Calculated properties

Calculations on monoclinic rubidium lanthanum uranium sulfide Rb2La2US6 (C2/m) with hybrid DFT (HSE06) yield a computed band gap of 2.7 eV.
Calculations on monoclinic Sr-Ni-Al compound Sr2Ni3Al9 (C2/c) with DFT (r2SCAN) yield a computed band gap of 0.0 eV.
Calculations on monoclinic hafnium tin selenide HfSnSe4 (C2/m) with hybrid DFT (HSE06) yield a computed band gap of 0.3 eV.
Calculations on hexagonal K3SmGa3B12S12I (P6322) with DFT (r2SCAN) (remark: 4f levels left out) yield a computed band gap of 2.8 eV. Experiment gives it an optical gap of 2.35 eV (diffuse reflectance).
Calculations on CsYCuBr6 (P1) with hybrid DFT (HSE06) yield a computed band gap of 1.9 eV.
With hybrid DFT (HSE06), we obtain for Cs2AcPuO6 (Fm-3m) a computed band gap of 3.0 eV.
With GW (G0W0@r²SCAN), we obtain for orthorhombic BiSbS3 (Pnma) a computed band gap of 1.9 eV.
Calculations on rhombohedral bismuth indium selenide BiInSe3 (R3m) with GW (G0W0@r²SCAN) yield a computed band gap of 1.3 eV. In experiments on BiInSe3 (alloy, R-3m), the band gap is 0.85 eV (film, optical).
With hybrid DFT (HSE06), we obtain for K3AgPb2O6 (C2/m) a computed band gap of 1.3 eV.
With hybrid DFT (HSE06), we obtain for rhombohedral Sc3O3(AsO4) (R3m) a computed band gap of 6.2 eV.
With DFT (r2SCAN), we obtain for monoclinic Sr-Ca-Ag compound SrCa4Ag2 (P21/m) a computed band gap of 0.0 eV.
Calculations on monoclinic FeOF (P21) with hybrid DFT (HSE06) yield a computed band gap of 3.5 eV.
Calculations on Pb2ZrTiO6 (R3) with hybrid DFT (HSE06) yield a computed band gap of 3.9 eV.
With hybrid DFT (HSE06), we obtain for KCrO3F (P1) a computed band gap of 4.3 eV.
With hybrid DFT (HSE06), we obtain for Mo2O2(PO4)(P2O7) (Cc) a computed band gap of 1.5 eV.
With DFT (r2SCAN), we obtain for tetragonal indium vanadium oxide InVO4 (I41/amd) a computed band gap of 3.0 eV.